## MoSSe (No. 186), +1.6% uniaxial strain parallel to [1-100]
GW (G0W0@PBE) results
remark: doubtful: the k-points may have missed a band edge, or a crossing of bands
calculated band-gap energy: 1.20 eV
measured: MoSSe (Janus 1H monolayer, P3m1): optical gap 1.75 eV (monolayer, 77 K, photoluminescence)